Q: What does r2SCAN meta-GGA give for zinc-blende mercuric selenide [F-43m, cubic] (-1.2% biaxial strain in the (111) plane)?
A: The average volume per atom is 29 Å3/atom.
Experiment gives unstrained HgSe (F-43m) a volume of 27.98 Å³/atom (diffraction).

Q: What does PBE0@PBE give for Ga2SeS [R3m]?
A: The theoretical electronic band gap is 2.5 eV.

Task: estimate the GGA-PBE result for rutile MoO2 [P42/mnm] (+3.6% uniaxial strain along [001], other dimensions held).
Answer: magnetization M 0.7 μB per atom

Task: estimate the PET-MAD-S 1.6+D3(BJ) (machine-learned potential) result for hexagonal WS2 (tungsten disulphide) [P6_3/mmc, hexagonal] (+2.4% biaxial strain in the (0001) plane, other dimensions held).
Answer: lowest q = 0 optical phonon frequency ν_opt (minus sign if imaginary) 17.57 cm-1